DFT results

Calculations on HfPdAgCd [F-43m] with DFT-HSE06 yield an average volume per atom of 18.1 Å³/atom.
With DFT-PBEsol, we obtain for Ac2O3 [P-3m1] (under 12 GPa) an average volume per atom of 16.1 Å³/atom. As measured, Ac2O3 (P-3m1) at ambient pressure has a volume of 18.16 Å³/atom (diffraction).
Calculations on CrF4 [P21/c] with rVV10 yield an average volume per atom of 12.0 Å³/atom. In the lab, CrF4 (C2/c) shows a volume of 12.42 Å³/atom (diffraction).
With DFT-HSE06, we obtain for La4PSbBi2 [P2/m] an average volume per atom of 33.7 Å³/atom.
With MACE-MPA-0 (machine-learned potential), we obtain for LiFeF6 [P312] an average volume per atom of 12.6 Å³/atom.
With EAM (force field), we obtain for Au3Cu [P4/mmm] an average volume per atom of 15.7 Å³/atom. Measurements on Au3Cu (Pm-3m) find a volume of 17.07 Å³/atom (diffraction).
Calculations on Cd2Ni3Si [R-3m] with DFT (LDA) yield an average volume per atom of 13.0 Å³/atom.
Calculations on SnPbSeTe [C2] with DFT-r2SCAN yield an average volume per atom of 31.9 Å³/atom.
Calculations on BaZrN2 [P4/nmm] (at 8 GPa) with DFT-PBEsol yield an average volume per atom of 16.7 Å³/atom.
Calculations on Sc2SSe2 [Immm] with SCAN yield an average volume per atom of 23.2 Å³/atom.
Calculations on Lu2BiSbO8 [C2] with r2SCAN+D3(BJ)-ATM yield an average volume per atom of 12.3 Å³/atom.
Calculations on Heusler Co2FeSi with DFT-HSE06 yield an average volume per atom of 11.1 Å³/atom.